Within DFT (PBE), half-Heusler YNiBi (remark: without LO-TO splitting) is found to have a highest-frequency Γ mode without LO–TO splitting of 175 cm-1. hexagonal K$_6$ZnSe$_4$ in P6$_3$mc (-1.5% biaxial strain in the (0001) plane) was studied in PET-OMat-S (machine-learned potential), where its volume per atom equals 32.8 Å³/atom. cubic GeHfO$_4$ in F$\bar{4}$3m was studied in DFT (PBEsol) (remark: doubtful), where its average distance from each atom to its closest neighbor equals 1.784 Å. rhombohedral CoAl in R$\bar{3}$m (spins ferromagnetic) was studied in DFT (PBE), where its volume per atom equals 12.4 Å³/atom. orthorhombic Na$_2$ZnSe$_2$ in Ibam was studied in PET-OMat-S+D3(BJ) (machine-learned potential), where its volume per atom equals 22.8 Å³/atom. rhombohedral In$_2$CS in R3m was studied in vdW-DF2, where its compression modulus equals 47 GPa. monoclinic WMo$_3$SeTe$_7$ in Pm (+0.8% biaxial strain in the (001) plane) was studied in r²SCAN+D3(BJ), where its volume per atom equals 25.3 Å³/atom. Within DFT-LDA, ZrSi2CGe2 in Imm2 is found to have a DOS within ~0.2 eV of E$_F$ of 0.154 states/eV per atom. tetragonal In$_2$AgCuCl$_8$ in P$\bar{4}$ was studied in PW91, where its calculated band-gap energy equals 1.09 eV. AgCu6In5 in P3m1 (at 4 GPa) was studied in DFT (r2SCAN), where its volume change equals -4.815 %. Within GLLB-SC, rhombohedral Sb$_2$Se$_2$Te in R$\bar{3}$m is found to have a calculated minimum direct band gap of 0.581 eV. Within DFT (r2SCAN), NbRuO4 in Cmmm (-1% biaxial strain in the (010) plane) is found to have a unit-cell parameter a of 6.443 Å, a length of lattice vector b of 6.637 Å, a unit-cell edge length c of 3.095 Å, a density ρ of 6.474 g/cm3, an average distance from each atom to its closest neighbor of 1.986 Å and a shortest O nearest-neighbour distance of 1.967 Å. Ti8C5 in R-3m (at 4 GPa) was studied in GFN1-xTB (tight binding), where its volume per atom equals 11.6 Å³/atom. Experimentally, K2Sb4S7 (C2/c) has a volume of 27.20 Å³/atom (diffraction). Within DFT (PBEsol), K2Sb4S7 in C2/c is found to have a volume per atom of 26.5 Å³/atom. Within PET-OMat-S (machine-learned potential), rhombohedral Zr$_2$FeNi$_3$ in R$\bar{3}$m is found to have a second-order elastic constant C$_{44}$ of 54.57 GPa, a Poisson's ratio (Hill) of 0.300, a longitudinal acoustic velocity (polycrystalline average) of 5.020 km s⁻¹, a transverse sound velocity v$_t$ of the polycrystalline aggregate of 2.683 km s⁻¹ and a Debye temperature from elastic constants of 369.4 K. Within DFT (PBE), HfTaTiVSi8 in Cm (+2% uniaxial strain along [010]) is found to have a calculated band-gap energy of 0.00 eV. trigonal CoPtAl$_2$ in P3m1 was studied in EAM (force field) (remark: doubtful: it relaxed to a cell whose proportions differ from the given one's by over 8%), where its second-order elastic constant C$_{44}$ equals 37.86 GPa. trigonal Ag$_2$Sn$_3$ in P$\bar{3}$m1 was studied in PBE+D3(BJ), where its DOS within ~0.2 eV of E$_F$ equals 0.433 states/eV per atom. KBiF6 in P42/mcm (at 8 GPa) was studied in DFT (PBEsol), where its unit-cell parameter a equals 5.199 Å, its unit-cell edge length c equals 8.535 Å, its density ρ equals 5.212 g/cm3, its average distance from each atom to its closest neighbor equals 2.042 Å, its shortest F nearest-neighbour distance equals 1.987 Å and its longest center-to-vertex distance in the F coordination polyhedron equals 2.021 Å. L12 ScPt3 in Pm-3m was studied in DFT (r2SCAN), where its DOS within ~0.2 eV of E$_F$ equals 0.679 states/eV per atom, its mean magnitude of the group velocity on the Fermi surface equals 4.036 10⁵ m/s, its G$_H$ equals 100.9 GPa, its Hill-averaged Young's modulus equals 262.5 GPa, its second-order elastic constant C$_{11}$ equals 319.5 GPa and its second-order elastic constant C$_{12}$ equals 169.9 GPa. Within MACE-MPA-0 (machine-learned potential), rhombohedral RuCu$_4$Al$_{10}$ in R$\bar{3}$m (+1.6% biaxial strain in the (0001) plane) is found to have a strain energy E$_s$ of 4.639 meV/atom and an average in-plane stress (tensile positive) of 2.784 GPa. tetragonal YCoGa$_5$ in P4/mmm (+4.5% biaxial strain in the (001) plane, other dimensions held) was studied in DFT (PBE), where its DOS within ~0.2 eV of E$_F$ equals 0.358 states/eV per atom, its strain energy E$_s$ equals 37.54 meV/atom and its average in-plane stress (tensile positive) equals 7.119 GPa. Within MS2, tetragonal Sb$_2$OTe$_2$ in P4/nmm (remark: doubtful) is found to have a DOS within ~0.2 eV of E$_F$ of 0.072 states/eV per atom. Within DFT-LDA, Sn2SSe in Pmn21 (at 6 GPa) (remark: without LO-TO splitting) is found to have a highest-frequency Γ mode without LO–TO splitting of 258 cm-1.